Task: estimate the r²SCAN+rVV10 result for tetragonal cesium sodium lanthanum bromide (space group I4/m, no. 87) (remark: without LO-TO splitting).
Answer: highest zone-center phonon frequency 183 cm-1

Task: estimate the r²SCAN+D4 result for monoclinic ZnNBr₂ (space group P2/m, no. 10).
Answer: formation energy -0.63 eV/atom

As measured, La2Sn2O7 (Fd-3m) has a formation enthalpy of -3091 kJ/mol, or -2.912 eV/atom (drop solution calorimetry with the oxides' enthalpies).
Q: What does DFT-r2SCAN give for cubic lanthanum stannate (space group Fd3̄m, no. 227)?
A: The formation energy is -2.81 eV/atom.

Experimentally, TlReO4 (phase not stated) has a density of 6.89 g/cm³.
Q: What does DFT-r2SCAN give for tetragonal thallium perrhenate (space group I4₁/a, no. 88)?
A: The density is 6.89 g/cm³, the energy above competing phases is -171 meV/atom and the cohesive energy is 5.16 eV/atom.

Q: What does DFT-HSE06 give for InBr3 (space group C2/m)?
A: The theoretical least direct gap is 3.76 eV.

Q: What does r²SCAN, for the best-conducting or the mean polarisation give for tetragonal SrCaCu₂O₄ (space group P4/mmm, no. 123)?
A: The photon energy at which transitions between bands give an ε2 of 1 for the best-conducting or the mean polarisation is 1.84 eV and the energy of the lowest plasmon for the best-conducting or the mean polarisation is 2.22 eV.

Q: What does DFT-r2SCAN give for tetragonal MgCuGe (space group P4/nmm, no. 129)?
A: The resistivity at 300 K of a square wire 8 nm wide in r2SCAN is 20.1 μΩ cm.

Q: What does DFT-HSE06 give for orthorhombic lead palladium oxide (space group Imma, no. 74)?
A: The theoretical band gap is 0.95 eV.

Task: estimate the DFT-r2SCAN result for rhombohedral InSbSe₃ (space group R3m, no. 160).
Answer: net magnetic moment 0.00 μB/atom

Task: estimate the DFT-r2SCAN result for Li2Mg2HgCd5 (space group R-3m).
Answer: share of sunlight that a flat surface absorbs 20 %, plasmonic quality −ε1/ε2 at 300 nm 3.19, reflectance at 300 nm 82 %, transmittance of daylight through a film 10 nm thick 16 %, contrast of the reflectance between polarisations at 300 nm 4 points and ratio of the second-greatest to the greatest of the three principal plasma energies 1

Experimentally, Ag3Sn (Pmmn) has a density of 9.83 g/cm³ (aged filings).
Task: estimate the DFT-r2SCAN result for epsilon-Ag3Sn (space group Pmmn).
Answer: density 9.76 g/cm³, energy above competing phases 19 meV/atom, cohesive energy 2.95 eV/atom and states at Fermi level 0.26 per eV per atom

Task: estimate the DD-r²SCANH with spin-orbit coupling result for monoclinic SrTa₂V₂O₁₁ (space group Cm, no. 8).
Answer: theoretical band gap 5.12 eV